Computed values

| crystal | space group | system | lab value | functional | volume per atom [A^3/atom] |
|---|---|---|---|---|---|
| TiHfN$_2$O | #107 | - | - | MS-B86bl | 16 |
| Cu$_2$Ba$_2$PAs | #187 | biaxially strained by -1.5% in the (10-10) plane | - | r2SCAN | 24 |
| Co$_2$PdB | #63 | - | - | PET-OMat-S (machine-learned potential) | 11 |
| In$_2$Au | #225 | - | volume = 22.91 Å³/atom (diffraction) | PET-MAD-S 1.6 (machine-learned potential) | 24 |